Mg2OS [Pmmn], -0.8% biaxial strain in the (001) plane
functional: HSE06+BSE
refractive index at λ = 589 nm from the Bethe–Salpeter equation: 2.287

C2HgN2 [I-42d], at 0.5 GPa
functional: PET-OMAD-S+D3(BJ) (machine-learned potential)
remark: without LO-TO splitting
maximum zone-center phonon frequency (no LO-TO splitting): 2233 cm⁻¹
lab value: C2HgN2 (I-42d) at ambient pressure: highest zone-centre phonon = 2194 cm⁻¹ (infrared spectroscopy)

NiAs-type SnCu [P63/mmc], -2.4% biaxial strain in the (10-10) plane
functional: HSE03
remark: doubtful: the k-mesh, or the interpolation on it, may be too coarse
density of states within about 0.2 eV of the Fermi energy: 0.272 states/eV per atom
average Fermi velocity: 12.75 10⁵ m/s

F6H3K2Na [C2/m]
functional: DFT-r2SCAN
static dielectric constant ε0: 5

AsBa2Ca4P2Sb [I4mm]
functional: DFT-HSE06
calculated VBM–CBM gap: 2.3 eV

Al2YZn2 [I4/mmm]
functional: SevenNet-0 (machine-learned potential)
ΔEf: -0.4 eV/atom

Si3Sn [R3m]
functional: r2SCAN50
average volume per atom: 23 Å³ per atom

AsCa2Cl [P4/mmm]
functional: WC
calculated VBM–CBM gap: 0.0 eV

Cd2HgSe4Zn [Pmm2]
functional: optB88-vdW
remark: doubtful: the gap is so narrow that the bands may be crossed or inverted
calculated VBM–CBM gap: 0.1 eV

Sr2OI2 [Ibam], -1% biaxial strain in the (100) plane
functional: DFT-r2SCAN
average volume per atom: 32 Å³ per atom
lab value: unstrained Sr2OI2 (Ibam): volume = 31.09 Å³/atom (173 K, diffraction)

Pt2SnSr2 [Immm]
functional: PET-OMat-S (machine-learned potential)
bulk elastic modulus: 63 GPa

HfPd [P4/nmm]
functional: r2SCAN+rVV10
average volume per atom: 18 Å³ per atom

V2AlC MAX phase [P63/mmc], -3% uniaxial strain along [11-20]
functional: PET-MAD-S 1.6 (machine-learned potential)
remark: without LO-TO splitting
maximum zone-center phonon frequency (no LO-TO splitting): 727 cm⁻¹

PtZn2Ga [P4/mmm]
functional: PET-MAD-S 1.6 (machine-learned potential)
average volume per atom: 15 Å³ per atom

AuMo [P2_1/m]
functional: PET-OMAD-S (machine-learned potential)
remark: without LO-TO splitting
maximum zone-center phonon frequency (no LO-TO splitting): 244 cm⁻¹

Rb3K2AgBi2 [R-3m]
functional: PET-OMAD-S+D3(BJ) (machine-learned potential)
Voigt–Reuss–Hill shear modulus: 7.74 GPa
aggregate Young's modulus Y (VRH): 20.11 GPa
elastic stiffness coefficient c11: 33.34 GPa
elastic stiffness coefficient c12: 12.15 GPa
elastic stiffness coefficient c13: 6.06 GPa
elastic stiffness coefficient c33: 35.21 GPa